Formula, Symmetry, System, Method, Remark, Result, experimental value
B2 YRh, -, -, r²SCAN, -, ΔHf -0.88 eV/atom, "formation enthalpy = -152.2 kJ/mol (powder, direct synthesis calorimetry at 1473 K)"
akermanite dicalcium magnesium disilicate, -, -, r²SCAN, -, elastic tensor component C66 63.9 GPa, "C66 = 54 GPa (295 K, piezoelectric resonance)"
C16 Zr2Ni, I4/mcm, -, vdW-DF2, -, ΔHf -0.35 eV/atom, "formation enthalpy = -93.5 kJ/mol, or -0.323 eV per atom (by direct synthesis calorimetry)"
palladium cobaltate delafossite, -, based on the r²SCAN + U crystal structure, RPA, Reuss's bound; only a stand-in for this quantity, K0 207 GPa, "bulk modulus = 224 GPa (3-layer polytype, powder, high-pressure XRD to 10 GPa)"
rock-salt CaSe, Fm-3m, -, optB88-vdW, -, lattice parameter along the a axis 5.918 angstrom, a = 5.912 Å (NaCl type)
BeAl2O4, Pnma, -, RPBE, -, G (polycrystalline average) 139 GPa; polycrystalline Young's modulus E 339 GPa; ν_iso 0.220; elastic tensor component C11 381 GPa; elastic tensor component C12 110 GPa; elastic tensor component C13 90.3 GPa, "shear modulus = 160 GPa (single crystal, aggregate average of measured single-crystal elastic constants), Young's modulus = 446 GPa, Poisson's ratio = 0.3"
iridium triarsenide (IrAs3), No. 204, -, vdW-DF2, -, lattice parameter along the a axis 8.876 angstrom, a = 8.467 Å
pyrophanite (manganese(II) titanate), -, -, BLYP, the highest polar mode's, TO phonon frequency at Γ 615 cm⁻¹, -
ErPdBi, F-43m, -, optB88-vdW, -, K0 85 GPa, -
titanium trisulfide (TiS3), No. 11, -, r²SCAN, -, ΔHf -1.13 eV/atom, -
wurtzite cadmium selenide, No. 186, -, GGA-PBE, the highest polar mode's, TO phonon frequency at Γ 157 cm⁻¹, "zone-centre TO phonon = 165 cm⁻¹ (wurtzite, single crystal, 300 K, average of A1 and E1, unpolarised light, far-infrared reflectivity)"
C54 titanium disilicide, -, -, rVV10, -, K0 136 GPa, "bulk modulus = 148.9 GPa (single crystal, Hill average of Nakamura's measured elastic constants)"
YSAG (yttrium scandium aluminum garnet), -, -, BEEF-vdW, -, ΔHf -3.45 eV/atom, -
Fe3Si, Fm-3m, -, vdW-DF-cx, -, Fe spin moment 2.51 Bohr magnetons, "ordered moment = 2.15 μB (Cu2MnAl type, for Fe, Fe II site)"
galena (lead(II) sulfide), No. 225, -, revTPSS, without LO-TO splitting, maximum zone-center phonon frequency (no LO-TO splitting) 74 cm⁻¹, "highest zone-centre phonon = 65.04 cm⁻¹ (300 K, zone-centre TO phonon)"
cubic cesium calcium chloride, -, -, LDA, -, lattice parameter along the a axis 5.247 angstrom, "a = 5.399 Å (cubic perovskite, 260 K, neutron powder diffraction)"
orthorhombic potassium cyanide, No. 59, -, GGA-PBEsol, -, ΔHf -0.22 eV/atom, KCN (Fm-3m): formation enthalpy = -113 kJ/mol (298 K)
chalcopyrite copper gallium disulfide, -, -, r²SCAN, the highest of several in any direction, νLO(Γ) 390 cm⁻¹, -
nickel orthotellurate (Ni3TeO6), No. 146, based on the r²SCAN + U crystal structure, G0W0@r2SCAN, -, computed energy band gap 2.74 eV, "optical gap = 2.6 eV (roughly, the onset of strong interband transitions, at 4.2 and 300 K, from optical transmittance, on a single crystal)"
Ba2ZnV2O8, No. 14, -, vdW-DF2, -, ΔHf -2.94 eV/atom, -
zinc-blende beryllium telluride, -, r2SCAN-optimized structure, G0W0@HSE06, -, "computed smallest direct band-gap energy Eg,dir 5.20 eV", "smallest direct gap = 4.1 eV (zinc blende, 300 K, optical reflection)"
sulvanite Cu3VS4, -, -, vdW-DF2, without LO-TO splitting, maximum zone-center phonon frequency (no LO-TO splitting) 399 cm⁻¹, -
zirconium dodecaboride (ZrB12), No. 225, -, vdW-DF-cx, -, G (polycrystalline average) 203 GPa; polycrystalline Young's modulus E 472 GPa; ν_iso 0.162; elastic tensor component C11 430 GPa; elastic tensor component C12 134 GPa; elastic tensor component C13 134 GPa, "C11 = 443 GPa (low-temperature measurement), C12 = 129 GPa (low-temperature measurement)"
B2 NiGa, No. 221, -, r2SCAN+D3, -, volume 11.7 Å³ per atom, volume = 12.09 Å³/atom (diffraction)